Simulation summary

InBiO3 in R-3, at 2 GPa by r2SCAN (remark: without LO-TO splitting) → highest optical phonon frequency at Γ 559 cm^-1
Cr2InB2 in Cmmm, +1.5% uniaxial strain along [010] by r2SCAN → longest In–neighbour distance in the first coordination sphere 2.928 angstrom, average transverse strain -0.339 %
Ba2ZnCuP2 in P-6m2 by HISS → near-Fermi-level density of states (DOS, window half-width ≈ 0.2 eV) 0.288 states/eV per atom, spin polarization ratio near the Fermi energy 11.74 %, maximum spin magnetic moment on a single atom 0.098 μB
bct silicon in I4/mmm, at 6 GPa by HSE06 → computed bandgap 0.58 eV [measured: Si (diamond cubic, Fd-3m) at ambient pressure: band gap = 1.12 eV (300 K, absorptance spectroscopy with Tauc analysis)]
InPbSb in P6_3mc by OFR2 → cell volume per atom 30.6 Å³ per atom
Ga2AlAs3 in C222 by GFN1-xTB (tight binding) → Debye temperature ΘD from the average sound velocity 287.7 K
Si2CGe in P3m1, +2.4% biaxial strain in the (0001) plane by r2SCAN → cell volume per atom 15.8 Å³ per atom
PdTl2Cl6 in Fm-3m by PBEsol (remark: doubtful) → hole effective mass mh* harmonically averaged over directions 1.778 m_e
V3Fe in Pm-3n, -0.75% biaxial strain in the (001) plane by PBEsol → cell volume per atom 12.0 Å³ per atom
Zr6Cr3Ir2Pt in Cmmm by PBEsol (remark: doubtful: it relaxed to a cell whose proportions differ from the given one's by over 8%) → cell volume per atom 17.0 Å³ per atom
CuHg2BS4 in I-4, -0.75% uniaxial strain along [100] by PBEsol → computed bandgap 0.26 eV
ordered Zn0.4Cd0.6S0.2Se0.8 in Imm2, +1.5% biaxial strain in the (001) plane by HSE06 (remark: without LO-TO splitting) → highest optical phonon frequency at Γ 279 cm^-1